Calculated properties

r2SCAN predicts that Li4TeO5 (space group P-1) has a G of 59 GPa and a Young modulus of 144 GPa.
HSE06 predicts that behierite (TaBO4) has a mean atomic volume of 8.8 Å3/atom. As measured, TaBO4 (I41/amd) has a volume of 8.82 Å³/atom (diffraction).
r2SCAN predicts that double perovskite La2ZnRhO6 has an E_form of -2.50 eV/atom.
HSE06 gives As2 Ca4 S1 (space group I-42d, No. 122) a calculated smallest valence-to-conduction band separation at the same k-point of 2.35 eV, a calculated SOC-corrected band gap of 2.27 eV, a ρ of 3.28 g/cm3 and an E_compound − E_competing phases of 21 meV/atom.
r2SCAN predicts that the Au4 La3 (13-41) surface (space group R-3, No. 148) has a WF of 3.06 eV.
HSE06, as a correction to r²SCAN+rVV10 predicts that the Cd1 K1 Nd1 Te3 (100) surface (space group Cmcm, No. 63) (atoms: as cut, against: water) (remark: a learned potential puts a cut that couldn't be used 0.06 J/m² lower; 4f levels left out) has an ionization energy (HSE06) of 4.59 eV and a HSE06 electron affinity of 2.70 eV.
an estimate of Ce³⁺'s light (r²SCAN+U ΔSCF and a learned potential's force constants) gives Ga3 Ge2 Nb1 O14 Sr3 (space group P321, No. 150) an estimated Stokes shift of the Ce³⁺ emission of 0.42 eV and an estimated spectral width of each of the two luminescence bands of trivalent cerium at 300 K of 262 meV.
HSE06 gives As1 F6 Na1 (space group R-3, No. 148) a calculated electronic band gap of 8.31 eV.
r2SCAN gives pseudowollastonite-type SrGeO3 (space group C2/c, No. 15) a net spin moment of 0.00 μB/atom.
r2SCAN predicts that the (001) surface of MnNi3Ga (space group C2/c) has a surface energy σ of 1.74 J/m².
r2SCAN predicts that Cd2 O14 P4 Si1 (space group C2/c, No. 15) has a calculated electronic band gap of 4.98 eV.
HSE06 with spin-orbit coupling where it matters, at 300 K predicts that Ag2InGaTe2Se2 (space group C2) has a valence-band DOS effective mass m_d* from HSE06 of 0.55 m_e.
r²SCAN+rVV10 predicts that Cd2 In1 Ni1 (space group P63/mmc, No. 194) has an E_form of -0.06 eV/atom.
r2SCAN gives Ga1 H5 Sr1 (space group Pnma, No. 62) a G of 17 GPa and a Young modulus of 41 GPa.
r2SCAN predicts that the B1 Ru1 Ta1 (211) surface (space group Pmma, No. 51) has a surface energy σ of 3.08 J/m².
r²SCAN+rVV10 predicts that BiMg2FeO6 (space group R3) has a G of 84 GPa and a Young modulus of 215 GPa.